First-principles data

1. aluminum tin chloride (Al2SnCl8) [C2/c]: r2SCAN+rVV10 formation energy per atom -1.67 eV/atom
2. yttrium zirconium nitride (YZr2N3) [P-3m1]: r²SCAN formation energy per atom -1.96 eV/atom
3. chalcopyrite InGaP2 [I-42d]: HSE formation energy per atom -0.42 eV/atom
4. ScIrSi [Pnma]: r²SCAN formation energy per atom -1.23 eV/atom
5. CaFe3Si4O12 [P2_1]: r2SCAN+U formation energy per atom -2.70 eV/atom
6. iron nickel hydride (Fe3NiH) [Pm-3m]: r²SCAN formation energy per atom 0.03 eV/atom
7. Ca4MnFe3O10 [P21/c]: r2SCAN+U formation energy per atom -2.50 eV/atom
8. strontium aluminum phosphide (Sr3Al2P4) [C2/c]: r2SCAN+rVV10 formation energy per atom -1.19 eV/atom
9. calcium gadolinium aluminum oxide (CaGdAlO4) [Aem2]: r²SCAN formation energy per atom -3.47 eV/atom
10. pseudobrookite Fe2TiO5: r²SCAN formation energy per atom -2.28 eV/atom; vs observed: formation enthalpy = -1753.5 kJ/mol, or -2.2717 eV/atom (pseudobrookite, 298 K)
11. PtCu3 [Pm-3m]: r²SCAN formation energy per atom -0.16 eV/atom; vs observed: formation enthalpy = -43.19 kJ/mol (powder, direct synthesis calorimetry)
12. hafnium oxide (Hf2O) [P-31m]: r²SCAN formation energy per atom -1.93 eV/atom
13. ScNi2In2 [P-3m1]: r²SCAN formation energy per atom -0.41 eV/atom
14. InP3O9 [P-1]: HSE formation energy per atom -2.19 eV/atom
15. magnesium zirconium niobium oxide (MgZrNb2O8) [P2]: r²SCAN formation energy per atom -3.16 eV/atom
16. lanthanum bismuth titanium oxide (La2Bi2Ti3O12) [I4/mmm]: r2SCAN+rVV10 formation energy per atom -3.06 eV/atom